Calculated properties

Formula; Space group; expt.; Theory; Calculated bandgap [eV]
LaRh3SiB; P-6m2; -; DFT (LDA); 0.00
Ge₃TeSe₂; P3m1, trigonal; -; G0W0 with spin-orbit coupling; 0.59
LiCa2SbO; P4/mmm; -; G0W0 with spin-orbit coupling; 1.45
SrGe(BO₃)₂; R3̄, rhombohedral; -; G0W0 with spin-orbit coupling; 7.70
Be₂Si₅N₈; P2₁/m, monoclinic; -; hybrid DFT (HSE06); 5.80
Ta₂O₃F₃; I2₁3, cubic; -; DFT (r2SCAN); 0.00
MgGa₂HfN₄; R3̄m, rhombohedral; -; hybrid DFT (HSE06); 2.20
RaSiO3; Pnma; -; DD-r2SCANH with spin-orbit coupling; 7.34
GeSi₄Se₆; F4̄3m, cubic; -; DD-r2SCANH with spin-orbit coupling; 2.66
Ba₃SiO; P6₃/m, hexagonal; Ba3SiO (orthorhombic inverse perovskite, Pnma): band gap = 0.62 eV (ceramic, 300 K, diffuse reflectance); HSEsol; 1.04
Li2BeSi4C8; Imm2; -; hybrid DFT (HSE06); 2.89
GdAu₃O₆; C2/c, monoclinic; -; hybrid DFT (HSE06); 2.86
ordered In₀.₅Al₁.₅S₃; I4₁/amd, tetragonal; -; hybrid DFT (HSE06); 2.63
Lu₂SeS₂; Immm, orthorhombic; -; hybrid DFT (HSE06); 2.59
Ra2LuTaO6; R-3m; -; PBE0; 5.06
Sc4As4S3; P-3m1; -; DFT (r2SCAN); 0.00